Task: estimate the HSE06 hybrid DFT result for Ga3AsTe2Se [Cm].
Answer: theoretical band gap 1.29 eV

Task: estimate the TASK result for Al$_{2}$GaP$_{3}$ [No. 9].
Answer: theoretical band gap 2.50 eV

Task: estimate the HSE06 hybrid DFT result for InVO4 [Cmcm].
Answer: theoretical band gap 4.71 eV

In the lab, BiPO4 (P21/c) shows an optical gap of 3.8 eV (from a Tauc plot for an indirect gap, at an unstated temperature, by diffuse reflectance, on a powder).
Q: What does DD-r2SCANH with spin-orbit coupling give for monazite-type BiPO4 [P21/c]?
A: The theoretical band gap is 5.60 eV.

Q: What does HSE06 hybrid DFT give for SrCa(O2)2 [P4/mmm]?
A: The theoretical band gap is 4.77 eV.

In experiments on Li3Sb (P63/mmc), the band gap is 1.0 eV (hexagonal, n-type photocathode).
Q: What does HSE06+D3 give for Li$_{3}$Sb (lithium antimonide) [No. 194]?
A: The theoretical band gap is 0.73 eV.

Task: estimate the an optimally tuned hybrid with spin-orbit coupling result for Cu2CdSiSe4 [Pmn21].
Answer: theoretical band gap 1.73 eV

Task: estimate the r2SCAN+D4 result for Sc$_{3}$BiTe$_{2}$ [No. 71].
Answer: theoretical band gap 0.00 eV